According to DFT-LDA, ZrSnS₄ [Imma] has a volume of 22.4 Å³/atom.
At the PET-OMat-S (machine-learned potential) level, TaNbW₂Te₈ [Pm] (remark: doubtful: it relaxed to a cell whose proportions differ from the given one's by over 8%) shows a volume of 27.5 Å³/atom.
According to rev-vdW-DF2, W2TeSSe2 [Pm] has a volume of 21.1 Å³/atom.
At the PET-OMAD-S (machine-learned potential) level, antifluorite dirhodium phosphide shows a volume of 13.7 Å³/atom. Experimentally, it has a volume of 13.85 Å³/atom (diffraction).
According to PET-OMAD-S (machine-learned potential), TiRh₃ [Pm-3m] has a volume of 13.7 Å³/atom. Experiment gives it a volume of 13.96 Å³/atom (diffraction).
According to MEAM (force field), L10 NiPd has a volume of 13.1 Å³/atom.
At the DFT (PBEsol) level, alumina (Al₂O₃) [R-3] shows a volume of 9.0 Å³/atom. Measurements on Al2O3 (R-3c) find a volume of 8.48 Å³/atom (diffraction).
At the DFT (PBEsol) level, CaCu₅ [P6/mmm] shows a volume of 14.5 Å³/atom.
At the PBE+D3 level, Sr₆PbSnO₂ [P4/mmm] shows a volume of 27.2 Å³/atom.
According to r2SCAN+rVV10, SrNbO3 [R-3m] has a volume of 13.1 Å³/atom. Experiment gives SrNbO3 (Pnma) a volume of 13.07 Å³/atom (diffraction).
At the DFT (PBEsol) level, Fe2B [I4/mcm] shows a volume of 8.6 Å³/atom. Experiment gives it a volume of 9.24 Å³/atom (diffraction).
According to SevenNet-0 (machine-learned potential), Mn₃CoB₄ [Pm] has a volume of 8.1 Å³/atom.
At the PET-OMat-S (machine-learned potential) level, InGa₂P₃ [P3m1] shows a volume of 22.7 Å³/atom.
At the DFT (r2SCAN) level, Sn₆MgZnO₈ [P1] shows a volume of 17.7 Å³/atom.
According to SevenNet-l3i5+D3(BJ) (machine-learned potential), PdCdO3 [Cc] has a volume of 13.6 Å³/atom.
At the DFT (PBEsol) level, Bi2NbVO8 [I-4m2] shows a volume of 14.9 Å³/atom.
At the DFT (PBE) level, RuRhO₄ [P2₁/c] shows a volume of 10.6 Å³/atom.
At the CHGNet 0.3.0+D3(BJ) (machine-learned potential) level, AlSb [F-43m] shows a volume of 28.8 Å³/atom. Experimentally, AlSb (F-43m) has a volume of 28.86 Å³/atom (diffraction).
At the EAM (force field) level, Mg3Au [P-3c1] shows a volume of 22.1 Å³/atom. Measurements on it find a volume of 19.96 Å³/atom (diffraction).
At the DFT (PBEsol) level, Sn₅SiC₆ [P31m] shows a volume of 14.8 Å³/atom.
According to DFT-LDA, Cd₄SO₃ [Pm-3m] has a volume of 14.0 Å³/atom.
According to PBE+D4, Ba4Te3Se [Pm-3m] has a volume of 40.9 Å³/atom.
According to DFT-LDA, V₃Al₃BiSb₂ [C2] has a volume of 16.6 Å³/atom.
According to PET-OMat-S+D3(BJ) (machine-learned potential), TiPBr [P3m1] has a volume of 20.8 Å³/atom.
According to DFT (r2SCAN), PbBi [P4/mmm] has a volume of 31.7 Å³/atom.
At the DFT (r2SCAN) level, HfTi₅N₆ [C2/m] shows a volume of 9.9 Å³/atom.
At the DFT (PBEsol) level, Ti₃TaNb₂C₆ [P2/m] shows a volume of 10.5 Å³/atom.
According to DFT (PBEsol), AlGaB₃N₂P₃ [Cm] has a volume of 12.1 Å³/atom.
According to PET-OMat-S (machine-learned potential), zinc-blende cadmium sulfide has a volume of 26.1 Å³/atom. Experimentally, it has a volume of 24.81 Å³/atom (diffraction).
According to PET-OMAD-S (machine-learned potential), tellurium (Te) [Pm-3m] has a volume of 31.1 Å³/atom. In experiments on Te (P3121), the volume is 33.94 Å³/atom (diffraction).
At the DFT (PBEsol) level, LiH₂N [Fddd] shows a volume of 7.7 Å³/atom. Experimentally, LiH2N (I-4) has a volume of 8.13 Å³/atom (diffraction).
According to PET-OMAD-S (machine-learned potential), GeSc₂SeS₃ [Imm2] has a volume of 20.6 Å³/atom.